First-principles data

With HSE06+D3(BJ), we obtain for C<sub>3</sub>I<sub>3</sub>N<sub>3</sub> (No. 167) a calculated smallest direct gap of 3.652 eV, a shear modulus (Hill average) of 7.21 GPa, a Young's modulus (Hill average) of 18.20 GPa and a Poisson's ratio (Hill average) of 0.262.
Calculations on C<sub>6</sub>H<sub>8</sub>Cl<sub>2</sub>N<sub>2</sub>Pd (No. 13) with rVV10 yield a calculated smallest direct gap of 1.193 eV.
With TPSS, we obtain for magnesium zinc cadmium oxide (Mg<sub>4</sub>ZnCdO<sub>6</sub>) (No. 5) a calculated smallest direct gap of 2.523 eV.
With HSE06, we obtain for zirconium mercury sulfide (ZrHgS<sub>2</sub>) (No. 166) a calculated smallest direct gap of 0.702 eV.
With PBE0, we obtain for ordered In<sub>0.6</sub>Al<sub>0.4</sub>Sb<sub>0.6</sub>As<sub>0.4</sub> (No. 8) (pressurized to 1 GPa) a calculated smallest direct gap of 1.494 eV.
With HSE06, we obtain for Ge<sub>2</sub>Bi<sub>2</sub>S<sub>5</sub> (No. 164) a calculated smallest direct gap of 1.055 eV and a median energy of the optical transitions of 3.193 eV.
With HSE06, we obtain for potassium cadmium germanide (K<sub>2</sub>CdGe) (No. 63) a calculated smallest direct gap of 0.771 eV.
Calculations on ordered GeS<sub>0.5</sub>Se<sub>1.5</sub> (No. 6) with HSE06 yield a calculated smallest direct gap of 0.642 eV.
Calculations on alpha-quartz GeO<sub>2</sub> (No. 152) (-1% [0001] uniaxial strain) with PBEsol yield a calculated smallest direct gap of 3.431 eV. Experiment gives unstrained GeO2 (hexagonal, quartz type, P3121) a band gap of 6.6 eV.
With HSE06, we obtain for Ge<sub>2</sub>SiN<sub>4</sub> (No. 122) a calculated smallest direct gap of 4.448 eV and a median energy of the optical transitions of 10.75 eV.
Calculations on Ag<sub>2</sub>GeS<sub>3</sub> (No. 9) ((001)-plane biaxial strain: -3%) with LDA yield a calculated smallest direct gap of 0.304 eV. Experiment gives unstrained Ag2GeS3 (Cmc21) a smallest direct gap of 2.13 eV (powder, UV-vis diffuse reflectance).
With PBE0, we obtain for ordered CsSrP<sub>0.5</sub>As<sub>0.5</sub> (No. 99) ((001)-plane biaxial strain: -0.75%) a calculated smallest direct gap of 2.592 eV.
With HSE06, we obtain for lead zinc molybdenum oxide (Pb<sub>2</sub>ZnMoO<sub>6</sub>) (No. 87) a calculated smallest direct gap of 3.310 eV.
Calculations on Na<sub>2</sub>BeGeSb<sub>2</sub> (No. 156) with HSE06 yield a calculated smallest direct gap of 1.391 eV.
With AM05, we obtain for zinc telluride (ZnTe) (No. 186) ((0001)-plane biaxial strain: +2%) a calculated smallest direct gap of 1.080 eV. As measured, unstrained ZnTe (F-43m) has a band gap of 2.39 eV (2 K).
Calculations on ZnSnSSe (No. 186) ((0001)-plane biaxial strain: +1%) with HSE06 yield a calculated smallest direct gap of 1.439 eV.